r²SCAN gives monoclinic Y5Mo2O12 (C2/m) a mean atomic volume of 13 Å^3/atom. Measurements on it find a volume of 13.10 Å³/atom (diffraction).